Simulation summary

Ag2RhCu [P4mm] / r2SCAN / magnetic moment: 0.18 μB/atom
GaSb (gallium(III) antimonide) / AFQMC / bulk modulus B: 71 GPa [expt.: bulk modulus = 57 GPa]
InRh2NiC [P4/mmm] / vdW-DF-cx / E$_{form}$: -0.10 eV per atom
MgHfIrAl [F$\bar{4}$3m] / PBEsol / harmonic average of the effective mass of holes over crystal directions: 0.624 m_0 / Hill-averaged shear modulus G$_{H}$: 68.55 GPa / Hill Young's modulus E$_{H}$: 179.6 GPa / second-order elastic constant C$_{11}$: 200.2 GPa / second-order elastic constant C$_{12}$: 135.8 GPa
spinel nickel orthogermanate, under biaxial strain of -2% in the (001) plane / PET-OMat-S (machine-learned potential) / atomic volume: 10.1 Å³/atom
BaMgAsBr [P4/nmm], under biaxial strain of +1% in the (110) plane / r2SCAN / atomic volume: 30.0 Å³/atom
SrIr$_{5}$ [P6/mmm] / PET-OMat-S (machine-learned potential) / bulk modulus B: 181 GPa
NbRuGe [P$\bar{6}$m2] / HSE06 / E$_{form}$: -0.53 eV per atom
La$_{5}$P$_{4}$As [Immm] / SevenNet-l3i5 (machine-learned potential) / bulk modulus B: 72 GPa
XeCl2 [I4/mmm] / SevenNet-0+D3(BJ) (machine-learned potential) (remark: doubtful: it relaxed to a cell whose proportions differ from the given one's by over 8%) / E$_{form}$: 0.02 eV per atom
GdGa$_{3}$O$_{6}$ [C2/m] / r2SCAN / polycrystalline transverse sound velocity: 3.192 km s⁻¹ / Debye characteristic temperature from elastic data: 457.3 K
AuAlS2 [R-3m] / PBEsol / harmonic average of the effective mass of holes over crystal directions: 0.602 m_0 / Hill-averaged shear modulus G$_{H}$: 30.51 GPa / Hill Young's modulus E$_{H}$: 81.88 GPa / second-order elastic constant C$_{11}$: 113.9 GPa / second-order elastic constant C$_{12}$: 38.81 GPa
SrAgZn2Si2 [P-3m1] / PBEsol / lowest optical phonon frequency at Γ (imaginary shown as negative): 75.79 cm⁻¹
Zn$_{2}$C [P$\bar{3}$m1] / PBEsol / theoretical bandgap energy: 0.00 eV
Pb$_{3}$C$_{2}$Ge [Imm2] / MACE-MPA-0 (machine-learned potential) / atomic volume: 22.3 Å³/atom
InGaPAs [Pmm2] / r2SCAN (remark: without LO-TO splitting) / ω$_{max}$(Γ): 343 cm⁻¹
Fr$_{2}$LiTl$_{3}$Cl$_{6}$ [Amm2] / r2SCAN / average electron effective mass: 0.61 m_0
Sc4Au3In [R-3m], -1% biaxial strain in the (10-10) plane / PET-OMat-S (machine-learned potential) / elastic strain energy: 1.721 meV/atom / mean in-plane normal stress in the tension-positive convention: -1.357 GPa
BeCdSi$_{2}$P$_{4}$ [I$\bar{4}$] / PET-OMat-S (machine-learned potential) / bulk modulus B: 82 GPa
Ra$_{2}$MgF$_{6}$ [I4/mmm], lattice parameters set to Ba$_{2}$MgF$_{6}$ values / HISS / theoretical bandgap energy: 9.92 eV
IrCuAl$_{3}$ [I4mm] / MACE-MPA-0 (machine-learned potential) (remark: without LO-TO splitting) / ω$_{max}$(Γ): 321 cm⁻¹
Cs2AuCl [Cmcm], +2.4% biaxial strain in the (001) plane, other dimensions held / BEEF-vdW (remark: doubtful: it relaxed to a cell whose proportions differ from the given one's by over 8%) / elastic strain energy: 2.383 meV/atom / mean in-plane normal stress in the tension-positive convention: 0.373 GPa
Ti4AlN2S [P-6m2] / WC / theoretical bandgap energy: 0.00 eV
Ba$_{2}$IrNiO$_{6}$ [Fm$\bar{3}$m], under biaxial strain of +3% in the (001) plane / PET-OMat-S (machine-learned potential) / elastic strain energy: 13.96 meV/atom / mean in-plane normal stress in the tension-positive convention: 5.002 GPa